Calculated properties

- Rb2HgTe2 (Ibam): optB86b-vdW energy of formation -0.77 eV per atom
- Pb₃O₂Br₂ (Pnma, no. 62): r²SCAN energy of formation -1.25 eV per atom [observed: formation enthalpy -738.06 kJ/mol]
- B2 CuZn, without spin polarization: r2SCAN+rVV10 energy of formation -0.11 eV per atom [observed: CuZn (Pm-3m): formation enthalpy -23.9 kJ/mol, or -0.124 eV/atom]
- W2Co21B6 (Fm-3m): r²SCAN energy of formation -0.13 eV per atom
- Sr₂La₂O₅ (C2/c, no. 15): r²SCAN energy of formation -3.31 eV per atom
- InGaS3 (Cmc21): r2SCAN+rVV10 energy of formation -0.80 eV per atom
- HoAlO3 (Pnma): HSE06 energy of formation -3.49 eV per atom
- Al₆C₃N₂ (C2/m, no. 12): r²SCAN energy of formation -0.67 eV per atom
- Zn₄Fe₄Rh₃TiO₁₆ (C2/c, no. 15): HSE06 energy of formation -1.65 eV per atom
- Zr₃Zn (I4/mmm, no. 139): GGA-PBEsol energy of formation -0.14 eV per atom
- CsHg (P1̄, no. 2): r2SCAN+rVV10 energy of formation -0.24 eV per atom
- TbPt₇Ge₂ (I4/mmm, no. 139): r²SCAN energy of formation -0.62 eV per atom
- PbMg₇Hg₈O₁₆ (C2/m, no. 12): r2SCANh energy of formation -1.53 eV per atom
- paraelectric LiNbO₃: r2SCAN+rVV10 energy of formation -2.80 eV per atom [observed: LiNbO3 (R3c): formation enthalpy -1338 kJ/mol, or -2.774 eV/atom]
- Ta₂Se (P4/nmm, no. 129): r2SCAN+D4 energy of formation -0.54 eV per atom
- Tl2F3 (C2/m): r²SCAN energy of formation -1.92 eV per atom
- Ag₈Al₈SeS₁₅ (C2, no. 5): r²SCAN energy of formation -0.91 eV per atom
- Sc₂GaAs (Cmcm, no. 63): r²SCAN energy of formation -1.13 eV per atom
- K₂Cd₆Sn₃ (P6̄2m, no. 189): r2SCAN+rVV10 energy of formation -0.15 eV per atom
- Zr₄CN₃ (R3̄m, no. 166): r²SCAN energy of formation -1.73 eV per atom
- Y7ScMo8F48 (R-3): r2SCAN+U energy of formation -3.59 eV per atom
- CuHg₂BTe₄ (I4̄, no. 82): r2SCAN+rVV10 energy of formation -0.01 eV per atom
- La₂AlS (Cmcm, no. 63): r²SCAN energy of formation -1.39 eV per atom
- HoAuIn (P6̄2m, no. 189): r²SCAN energy of formation -0.87 eV per atom